Calculations on hexagonal diamond Si (P6$_{3}$/mmc) (+3.6% biaxial strain parallel to (0001)) with PBEsol yield a lowest zone-center optical phonon frequency (negative if imaginary) of 93.24 cm^-1. With PBE+D3(BJ), we obtain for GaIn$_{3}$Se$_{4}$ (P3m1) (uniaxial [1$\bar{1}$00] strain of -1.5%, laterally clamped) a mean nearest-neighbour (NN) spacing of 2.605 Å, a shortest In–neighbor distance in the first coordination shell of 2.623 Å and a maximum distance from In to its first-shell neighbors of 2.785 Å. With PBE, we obtain for calcite-type InBO$_{3}$ (R$\bar{3}$c) a ρ$_{calc}$ of 5.329 g/cm^3, a mean nearest-neighbour (NN) spacing of 1.547 Å, a lattice parameter a of 4.884 Å, a c of 15.72 Å and an average nearest-neighbor distance at the 6-coordinate In site of 2.195 Å. In the lab, it shows a = 4.822, c = 15.438 Å (296 K, diffraction). With HSE06@PBE, we obtain for SnZrPb$_{2}$O$_{6}$ (P4/mmm) a calculated smallest valence-to-conduction band gap at the same k-point of 3.527 eV. Calculations on Heusler Ni$_{2}$MnGe with PBE yield an average volume per atom of 12.3 Å3/atom. Calculations on HfWSiGeO8 (Imm2) with PBEsol yield a ρ$_{calc}$ of 8.026 g/cm^3, a mean nearest-neighbour (NN) spacing of 1.854 Å, a lattice parameter a of 6.456 Å, a lattice constant b of 6.546 Å, a c of 5.787 Å and an average nearest-neighbor distance at the 6-coordinate W site of 2.013 Å. With optB88-vdW, we obtain for LaY2NbO7 (Cmcm) (remark: doubtful: it includes the strain energy of another functional's geometry) an E$_{f}$ of -3.71 eV per atom. With HSE06@PBE, we obtain for Pb$_{6}$SiO$_{8}$ (P6$_{3}$mc) (at the lattice parameters of Sn$_{6}$SiO$_{8}$) a calculated smallest valence-to-conduction band gap at the same k-point of 2.871 eV. With MACE-MPA-0 (machine-learned potential), we obtain for NbAlPb$_{2}$O$_{6}$ (P4/mmm) a B$_{0}$ of 166 GPa. With PET-OMat-S (machine-learned potential), we obtain for HfWC$_{2}$ (R$\bar{3}$m) an E$_{f}$ of -0.48 eV per atom. Calculations on delafossite TaAgN$_{2}$ (R$\bar{3}$m) (+2% biaxial strain parallel to (0001)) with HSE06@PBE yield a calculated band-gap energy of 2.00 eV. With PBEsol, we obtain for PbCdS2 (P3m1) (on the lattice of PbCdSe2) an electron effective mass of 0.32 m₀. Calculations on AlGa$_{3}$In$_{2}$N$_{6}$ (P3m1) (+1.6% equibiaxial strain in (11$\bar{2}$0), other strain components zero) with PBE yield a mean nearest-neighbour (NN) spacing of 2.002 Å, a shortest N–neighbor distance in the first coordination shell of 1.919 Å and a maximum distance from N to its first-shell neighbors of 2.232 Å. With PBE, we obtain for Sr3Ti2HfO9 (P4/mmm) (+2.25% biaxial strain in the (001) plane) a lattice parameter a of 4.116 Å, a c of 11.85 Å, a ρ$_{calc}$ of 5.636 g/cm^3, a mean nearest-neighbour (NN) spacing of 2.159 Å, a shortest O–neighbor distance in the first coordination shell of 1.912 Å and a maximum distance from O to its first-shell neighbors of 2.078 Å. With LDA, we obtain for Na2AlBC2 (P-6m2) (at 6 GPa) (remark: doubtful) a lowest zone-center optical phonon frequency (negative if imaginary) of 139.5 cm^-1. With revPBE, we obtain for PdCo (R$\bar{3}$m) (remark: doubtful: it includes the strain energy of another functional's geometry) an energy per atom referenced to the P$\bar{6}$m2 structure of 6.53 meV/atom. Calculations on WTa (P4/nmm) with PBEsol (remark: doubtful: it includes the strain energy of another functional's geometry) yield an E$_{f}$ of -0.07 eV per atom. With SCAN, we obtain for InN (F-43m) (+2% uniaxial strain along [111]) (remark: without LO-TO splitting) a highest phonon wavenumber at q = 0 (without LO–TO splitting) of 471 cm^-1. As measured, InN (F-43m) has a highest zone-centre phonon of 457 cm⁻¹ (film, Raman scattering). Calculations on Al$_{2}$AsN (F$\bar{4}$3m) with PBEsol yield an E$_{f}$ of -0.53 eV per atom. With PBE, we obtain for TiGeO$_{4}$ (P$\bar{4}$2$_{1}$m) (remark: without LO-TO splitting) a highest phonon wavenumber at q = 0 (without LO–TO splitting) of 773 cm^-1. With PBEsol, we obtain for CsCl-type RuSi (shear strain of +3.6% between the [001] and [110] directions) (remark: without LO-TO splitting) a highest phonon wavenumber at q = 0 (without LO–TO splitting) of 286 cm^-1. Calculations on CsAg2Cl3 (Cmcm) with rev-vdW-DF2 yield an average volume per atom of 30.1 Å3/atom. With PBE+D3(BJ), we obtain for Ta2MoReS8 (Cm) (+1.2% biaxial strain in the (100) plane) (remark: doubtful) a density of states N(E) averaged over approximately E$_{F}$ ± 0.4 eV of 0.242 states/eV per atom. With PBE, we obtain for NbZrHf$_{2}$O$_{8}$ (Pmm2) (+0.75% uniaxial deformation along [100]) a calculated band-gap energy of 0.00 eV.